Mn2AlSi in I4mm; HSE; Debye temperature derived from elastic moduli 670.2 K
rhombohedral Al2Se3 (aluminum selenide) in #166; optPBE-vdW; volume 22.6 Å3/atom [observed: Al2Se3 (Cc): volume = 24.63 Å³/atom (diffraction)]
monoclinic CdS3TeZn3 in #8; mTASK (remark: doubtful); harmonic mean of the directional hole effective masses 0.481 m₀
orthorhombic CN in #58; HSE; lowest q = 0 optical phonon frequency ν_opt (minus sign if imaginary) 298.9 cm^-1
orthorhombic Al2CaSe2Te2 in #30; GGA-PBEsol; volume 27.3 Å3/atom
monoclinic GeHf4Nb2Si3Ta2 in #5; OFR2 (remark: doubtful: it includes the strain energy of another functional's geometry); mixing energy relative to Hf2TaNbGe2 and Hf2TaNbSi2 in the Immm structure -0.398 meV per atom
cubic Al3W in #221; HSE; theoretical band gap 0.00 eV
orthorhombic Na2P2Pt in #63; r²SCAN; theoretical band gap 0.00 eV
hexagonal Mg5Si in #189; GGA-PBEsol (remark: doubtful: two programs disagree under PBEsol); ρ(300 K) 15.4 micro-ohm cm
cubic AsAuSr2 in #225; LDA (VWN); theoretical band gap 0.42 eV
tetragonal Al4GeNi in #123; HSE (remark: without LO-TO splitting); highest Γ-point phonon frequency 366 cm^-1
tetragonal PdZr2 in #140; BEEF-vdW; DOS near EF (about ±0.2 eV) 1.258 states/eV per atom
cubic BaBiHgRb in #216; MN15-L; theoretical band gap 0.68 eV
hexagonal N3TiVW in #174; LDA; DOS near EF (about ±0.2 eV) 0.096 states/eV per atom
tetragonal HgMgSe2 in #115; PET-OMat-S (machine-learned potential); volume 28.8 Å3/atom
MnTe in F-43m; HSE; maximum spin magnetic moment on a single atom 4.717 Bohr magnetons [observed: MnTe (NiAs type, P63/mmc): ordered moment = 5 μB (for Mn)]
KBaHgSb in F-43m; MS2; theoretical band gap 0.88 eV
tetragonal InPd7 in #139; r²SCAN; DOS near EF (about ±0.2 eV) 1.166 states/eV per atom
monoclinic PbTiO3 (lead titanate) in #11, +3% equibiaxial strain in (100); r²SCAN-L; volume 15.9 Å3/atom [observed: unstrained PbTiO3 (P4mm): volume = 12.63 Å³/atom (diffraction)]
orthorhombic RuV4W in #65, -3% equibiaxial strain in (001); GGA-PBEsol; volume 12.9 Å3/atom
Na2AsPS4 in P1; optB86b-vdW; volume 22.6 Å3/atom
CHf2S MAX phase in #194; OFR2 (remark: doubtful: it includes the strain energy of another functional's geometry); formation enthalpy -1.51 eV/atom
orthorhombic CuLa2PtZn4 in #38; PET-MAD-S 1.6 (machine-learned potential); lowest q = 0 optical phonon frequency ν_opt (minus sign if imaginary) 55.53 cm^-1
trigonal AgF6KSn in #149; LDA; electron band mass 0.63 m₀